Computed values

Compound  Space group  System  Functional  Remark  Result  measured
CuP2  P21/c  -  DFT-LDA  doubtful  mean electron mass 0.36 m_e  -
Cu2SnS3  Cc  -1.6% uniaxial strain along [010]  DFT-LDA  -  longest distance from Sn to its first shell of neighbours 2.496 Å; mean transverse strain 0.533 %  -
tetragonal Al6Cu2CoMn3  P4/mmm, tetragonal  -  SevenNet-0 (machine-learned potential)  -  shear modulus (Hill average) 52.06 GPa; Young's modulus (Hill average) 137.8 GPa; elastic constant C11 203.6 GPa; elastic constant C12 96.76 GPa; elastic constant C13 116.4 GPa; elastic constant C33 132.6 GPa  -
orthorhombic ordered Ga0.75Al0.25Sb  Pmm2, orthorhombic  under uniaxial strain of +1.5% in the [010] direction, other dimensions fixed  mBJ  -  mean electron mass 0.15 m_e  -
tetragonal PbCsIBr2  P4/mmm, tetragonal  -  PBE+D3  -  energy of formation -1.62 eV/atom  -
monoclinic Al6NbTi  C2/m, monoclinic  -  PET-OMat-S (machine-learned potential)  without LO-TO splitting  top optical phonon 342 cm-1  -
LuTe  P-6m2  -  PET-OMat-S (machine-learned potential)  -  volume 27.8 Å³/atom  LuTe (Fm-3m): volume = 26.48 Å³/atom (diffraction)
BaHfO2S  P4/mmm  -  r2SCAN meta-GGA  -  volume 17.9 Å³/atom  -
monoclinic ordered Mg0.5Zn0.5Te  Cm, monoclinic  -  DFT (PBEsol)  -  hole mass (harmonic mean over directions) 0.311 m_e  -
orthorhombic ordered Ga0.5Al0.5N  Pmn21, orthorhombic  -  DFT (PBE)  -  density 4.615 g/cm³; mean distance to the nearest neighbour 1.918 Å; lattice constant a 3.166 Å; lattice constant b 6.333 Å; lattice constant c 4.477 Å; mean distance from the N site to its 4 nearest neighbours 1.939 Å  -
Cr4CN3  Pmmm  -  DFT (PBE)  -  calculated band gap 0.00 eV  -
anti-La2O3-type Mg3Sb2  -  -  PET-OMat-S+D3(BJ) (machine-learned potential)  -  shear modulus (Hill average) 19.27 GPa; Young's modulus (Hill average) 51.04 GPa; elastic constant C11 76.91 GPa; elastic constant C12 43.67 GPa; elastic constant C13 29.91 GPa; elastic constant C33 77.12 GPa  shear modulus = 15.7 GPa (resonant ultrasound spectroscopy), Young's modulus = 41 GPa (approximate value)
hexagonal ordered Ta0.5Nb0.5C  P-6m2, hexagonal  (0001) plane strained biaxially by +1.5%  DFT (PBE)  -  lattice constant a 3.101 Å; lattice constant c 11.45 Å; density 10.38 g/cm³; mean distance to the nearest neighbour 2.287 Å; shortest distance from Ta to its first shell of neighbours 2.284 Å; longest distance from Ta to its first shell of neighbours 2.295 Å  -
rhombohedral CuNi2Co2  R3m, rhombohedral  (0001) plane strained biaxially by -0.75%  DFT-LDA  -  density of states within about 0.2 eV of the Fermi level 1.017 states/eV per atom; spin polarisation near the Fermi level -67.18 %; largest spin moment on one atom 1.613 μB; energy relative to the unstrained cell 2.331 meV/atom  -
orthorhombic NbV3RbO9  Pmn21, orthorhombic  -  PBE+U  -  lattice constant a 3.886 Å; lattice constant b 6.367 Å; lattice constant c 15.14 Å  -
tetragonal V2SrNa2O7  I4/mmm, tetragonal  -  PBE+U  -  net moment 0.00 μB/atom  -